Simulation summary

We ran r2SCAN on W6GaSi (Pmma) and found that its net moment is 0.00 μB per atom.
We ran r2SCAN on HoMo2SbO9 (C2/c) (remark: 4f moments left out) and found that its net moment is 0.00 μB per atom.
When SrCa8Cu7F32 (Pmmm) is calculated with r²SCAN+U, the volume is 12.8 Å³ per atom.
When the (20-1) surface plane of Al4TiO8 (C2/m) is calculated with r2SCAN, the ionization potential is 8.39 eV.
We ran r2SCAN on CsNbSBr4 (C2) and found that its electronic permittivity by r2SCAN is 4.13.
We ran DD-r²SCANH with spin-orbit coupling on ZrS3 (P21/m) and found that its calculated band gap is 2.28 eV. Experimentally, ZrS3 (P21/m) has an optical gap of 2.17 eV (monoclinic, single crystal, optical transmission).
When Y2O(SeO3)2 (I4/m) is calculated with r2SCAN, the density is 3.87 g/cm³, the energy above competing phases is 34 meV/atom and the cohesive energy is 5.30 eV/atom.
We ran r²SCAN+rVV10 on CaHfTeO6 (P312) and found that its shear modulus is 54 GPa and its Young's modulus is 140 GPa.
When La4Pd2ThTe8 (I-4) is calculated with DD-RSH-CAM with spin-orbit coupling, the calculated band gap is 1.23 eV.
When Y5NiBi2 (Pnma) is calculated with PBEsol, the energy of formation is -0.65 eV per atom.
We ran an optimally tuned hybrid (PBE-based) on SbB4As3O16 (P-4) and found that its tuned share of exact exchange at short range is 30.7 % and its spread of the Wannier function that it's tuned on is 1.67 Å².
When RbRh8Al6Te2 (P4/mmm) is calculated with r2SCAN, the bulk modulus is 81 GPa.
When a neutral missing Sr atom in SrSnTe2 (P-3m1) is calculated with r2SCAN, the change of the net moment by a vacancy is 0.00 μB.
We ran r²SCAN+rVV10 on Os2As2TeSe (P21) and found that its shear modulus is 101 GPa and its Young's modulus is 249 GPa.
We ran r2SCAN on the (001) surface plane of La2IrTa3O12 (P21) and found that its ionization potential is 4.17 eV.
When Na5WSbSe8 (P-4) is calculated with r²SCAN+rVV10, the energy of formation is -0.82 eV per atom.
When the (131) surface plane of YMg2Au (Cmcm) is calculated with r2SCAN, the surface energy is 1.11 J/m².
When Ti3O5 (Cmcm) is calculated with r2SCAN, the net moment is 0.25 μB per atom.
When SrCeGd11Cu3O24 (P1) is calculated with r2SCAN, the volume is 13.9 Å³ per atom.
When the (31-2) surface plane of Y5GaTe4 (C2/m) is calculated with RPBE, the adsorption energy of whole NH3 in RPBE is -0.74 eV.
We ran r2SCAN on BaOs2B2 (I4/mmm) (face: (0 0 1)) and found that its mean surface energy of the equilibrium shape is 1.33 J/m², its share of the equilibrium shape on its main form of face is 42 %, its flatness of the equilibrium shape is 2.11, its elongation of the equilibrium shape is 1, its sphericity of the equilibrium shape is 0.86 and its formation energy of a 5 nm particle is -0.051 eV per atom.
We ran r²SCAN+rVV10 on Nb3Ir4Al2Sb3 (P-43m) and found that its bulk modulus is 187 GPa.
When Ca3N26 (P-1) is calculated with r2SCAN, the energy of formation is -0.16 eV per atom.
We ran r2SCAN on spinel Na2MoO4 and found that its volume is 13.3 Å³ per atom. Experimentally, Na2MoO4 (Fd-3m) has a volume of 13.50 Å³/atom (298 K, diffraction).